Computed values

rock-salt SrO was studied in the RPA on formation and cohesion (on r2SCAN's orbitals), where its formation energy from exact exchange plus RPA correlation (EXX+RPA) equals -3.03 eV per atom and its atomisation energy per atom within the random phase approximation (RPA) equals 5.03 eV per atom. When SrO (Fm-3m) is measured, the formation enthalpy is -592 kJ/mol (298 K, Kubaschewski thermochemical tables) and the cohesive energy is 5.2 eV per atom (atomization enthalpy at 298 K, from measured heats, thermochemical cycle). Within r2SCAN+rVV10, SbTeBr [Pnma, #62] is found to have a calculated VBM–CBM gap of 1.1 eV.